Task: estimate the optPBE-vdW result for KLaO2 (P63/mmc).
Answer: volume 19.0 Å³/atom
As measured, KLaO2 (R-3m) has a volume of 18.49 Å³/atom (diffraction).

Task: estimate the PBEsol result for zinc-blende InSb (F-43m) (+1% biaxial strain in the (001) plane).
Answer: volume 35.0 Å³/atom
When unstrained InSb (F-43m) is measured, the volume is 33.98 Å³/atom (diffraction).

Task: estimate the vdW-DF3-opt2 result for YCu2Si2 (I4/mmm).
Answer: volume 15.5 Å³/atom

Task: estimate the HSE06 result for rhombohedral SrGaB2S6 (R-3).
Answer: volume 21.5 Å³/atom

Q: What does r2SCAN give for trigonal Cd3Zn3SeTe5 (P3m1) (2 GPa)?
A: The volume is 29.6 Å³/atom.

Q: What does r2SCAN+D3(BJ)-ATM give for monoclinic Rb2LaBiSe4 (P2/m)?
A: The volume is 32.8 Å³/atom.

Q: What does PBEsol give for hexagonal VB2?
A: The volume is 7.7 Å³/atom.
In experiments on it, the volume is 7.82 Å³/atom (diffraction).

Task: estimate the SCAN+rVV10 result for Hf2SnS4Se2 (P-3m1).
Answer: volume 23.6 Å³/atom

Q: What does PBEsol give for tetragonal Na2Mg2SbAs (P4/nmm) ((2+2) SL)?
A: The volume is 24.9 Å³/atom.

Task: estimate the HISS result for orthorhombic PtGe2 (Pnnm).
Answer: volume 17.3 Å³/atom
When it is measured, the volume is 17.39 Å³/atom (diffraction).

Q: What does PBEsol give for monoclinic Li4HCl2Br (P2/m)?
A: The volume is 15.9 Å³/atom.

Task: estimate the HSE12s result for tetragonal TiIn3 (I4/mmm).
Answer: volume 20.9 Å³/atom